Calculated properties

InPS3Se (space group #1)
functional: HSE06
θ_D from elastic constants: 211.2 K

Li5PS (space group #123)
functional: MACE-MPA-0 (machine-learned potential)
C44: 44.72 GPa
Poisson's ratio (Hill): 0.198
polycrystalline longitudinal elastic wave velocity v_l: 7.170 km s⁻¹
S-wave velocity of the polycrystalline material: 4.399 km s⁻¹
θ_D from elastic constants: 594.8 K

In3BP3As (space group #38)
functional: PET-OMat-S (machine-learned potential)
ΔE_f: 0.05 eV per atom

ZnF2 (space group Fm-3m)
functional: PBEsol
cell volume per atom: 10.4 A^3/atom
measured: ZnF2 (P42/mnm): volume = 11.56 Å³/atom (293 K, diffraction)

GaScAl2N4 (space group I-4m2)
functional: HSE06
electron effective mass: 0.31 m₀

intermetallic Fe5Ir4 (space group #139)
functional: HSE06
remark: not the ground state; doubtful: it includes the strain energy of another functional's geometry
ΔE_f: 0.01 eV per atom

intermetallic Y3RhPd2Ga3 (space group #189)
functional: PET-OMAD-S (machine-learned potential)
cell volume per atom: 18.9 A^3/atom

Si3Ge5 (space group #160)
functional: mBEEF
remark: doubtful: it includes the strain energy of another functional's geometry
ΔE_f: 0.02 eV per atom

TaSn3SSe7 (space group #156)
functional: rVV10
C33: 38.09 GPa
C44: 9.94 GPa
Poisson's ratio (Hill): 0.274

Li6Si (lithium silicide) (space group #166)
functional: PBEsol
cell volume per atom: 16.1 A^3/atom

intermetallic CoAuSn2 (space group #164)
functional: WC
theoretical band gap: 0.00 eV

Ag2InGaTe4 (silver indium gallium telluride) (space group #121)
functional: PET-OMAD-S (machine-learned potential)
C44: 24.19 GPa
Poisson's ratio (Hill): 0.327
polycrystalline longitudinal elastic wave velocity v_l: 3.398 km s⁻¹
S-wave velocity of the polycrystalline material: 1.724 km s⁻¹
θ_D from elastic constants: 182.0 K